DFT results

At the PW91 level, tetragonal scheelite INaO4 (pressure: 12 GPa) shows a theoretical smallest direct gap of 2.015 eV. According to HSE03, ordered Ba0.5Sr0.5Hf0.5Ti0.5O3 (Pmmm) (biaxial ε_∥ = -2%, (100) plane) has a theoretical smallest direct gap of 3.813 eV. According to HSE06@PBE, indium trifluoride (InF3) (R-3c) (pressure: 10 GPa) has a theoretical smallest direct gap of 6.526 eV. As measured, InF3 (R-3c) at ambient pressure has a band gap of 8.2 eV. At the r2SCANh level, rhombohedral BiFeO3 (R3c) shows a theoretical smallest direct gap of 3.039 eV and a largest spin moment on one atom of 4.068 μB. When it is measured, the ordered moment is 3.7 μB (perovskite, for Fe, neutron diffraction). According to PBE+D3(BJ), ordered MoSe1.5Te0.5 (P3m1) (ε_[0001] = +1.5%, uniaxial) has a theoretical smallest direct gap of 1.135 eV. When MoSe1.5Te0.5 (alloy, P63/mmc) is measured, the optical gap is 1.42 eV (1 layer, photoluminescence peak). At the GW (G0W0@PBE) level, Ga2InP3 (P3m1) shows a theoretical smallest direct gap of 1.747 eV. According to PBEsol, In3N7Sc4 (C2/m) has a theoretical smallest direct gap of 0.903 eV. At the GFN1-xTB (tight binding) level, B2NP (Pmm2) (pressure: 0.5 GPa) shows a theoretical smallest direct gap of 1.397 eV. At the HSE06@PBE level, a sheet of AgI2In shows a theoretical smallest direct gap of 2.869 eV. According to rSCAN, InGa3O6 (Cm) has a theoretical smallest direct gap of 2.576 eV. Experimentally, In0.5Ga1.5O3 (alloy, monoclinic beta-Ga2O3 type (dominant), C2/m) has a band gap of 4.55 eV (film). According to HSE06, ordered Sn0.5Ge0.25Si0.25O2 (P2/m) has a theoretical smallest direct gap of 3.299 eV. At the PBE level, magnesium monosulfide (MgS) (P6_3mc) (ε_[1-100] = -1.5%, uniaxial) shows a theoretical smallest direct gap of 3.374 eV. At the HSE03 level, Cu2InGaSe4 (I-4) (+4.5% uniaxial strain along [001]) shows a theoretical smallest direct gap of 0.715 eV. At the PBE level, In3BN4 (Pm) shows a theoretical smallest direct gap of 0.165 eV. At the HSE06@PBE level, BiNbBr8 (C2/m) (+1.5% biaxial strain in the (001) plane) shows a theoretical smallest direct gap of 1.392 eV. At the PBEsol level, InVO4 (Cmmm) shows a theoretical smallest direct gap of 0.593 eV. According to HSE06@PBE, ordered Si0.5Sn0.25Ge0.25O2 (Cmm2) has a theoretical smallest direct gap of 4.354 eV. At the HSE06@PBE level, FNa2S2Y (Cmmm) shows a theoretical smallest direct gap of 2.706 eV. According to GW (G0W0@PBE), TiSiO4 (Cmmm) has a theoretical smallest direct gap of 2.796 eV. At the PBE level, AlGa5N6 (P3m1) (ε_biax = -3.6% in the (10-10) plane, all other strains zero) shows a theoretical smallest direct gap of 2.373 eV. At the GW (G0W0@PBE) level, beta-quartz silicon(IV) oxide shows a theoretical smallest direct gap of 8.928 eV. Measurements on SiO2 (P42/mnm) find an optical gap of 8.75 eV (single crystal, 290 K, optical absorption threshold). At the PBE+D3(BJ) level, ordered AgCl0.25I0.75 (P3m1) shows a theoretical smallest direct gap of 1.102 eV. At the HSE06@PBE level, O5SbTa (I4mm) (pressure: 8 GPa) shows a theoretical smallest direct gap of 3.975 eV. At the GW (G0W0@PBE) level, PtS (P42/mmc) (-0.75% biaxial strain in the (001) plane) shows a theoretical smallest direct gap of 1.289 eV. As measured, PtS (tetragonal, B17, P42/mmc) has a band gap of 0.64 eV (polycrystal, thermal gap, p-type). According to WC, CsBiMo2O8 (P-3m1) has a theoretical smallest direct gap of 3.526 eV. At the PBEsol level, Cd2SeS (P-4m2) (+2% uniaxial strain along [100], other dimensions held) shows a theoretical smallest direct gap of 0.610 eV. According to GW (G0W0@LDA), rock-salt AgBr (Fm-3m) (-1% biaxial strain in the (111) plane) has a theoretical smallest direct gap of 3.891 eV. When unstrained AgBr (phase not stated) is measured, the smallest direct gap is 4.44 eV (4.2 K, exciton peak plus binding energy, optical absorption). According to PBE, rhombohedral perovskite AlBiO3 (ε_biax = +2% in the (0001) plane, all other strains zero) has a theoretical smallest direct gap of 3.016 eV. According to optB86b-vdW, ordered ScIn0.5Ga0.5O3 (R3) has a theoretical smallest direct gap of 3.969 eV. According to r2SCAN+rVV10, B2N3Sc (Cmcm) (pressure: 4 GPa) has a theoretical smallest direct gap of 2.261 eV. At the r²SCAN level, As2Ge2Te5 (P-3m1) (biaxial ε_∥ = +2.4%, (0001) plane) shows a theoretical smallest direct gap of 0.312 eV. At the PBE level, Al2TaNbO8 (Cm) (-1% biaxial strain in the (010) plane) shows a theoretical smallest direct gap of 3.879 eV.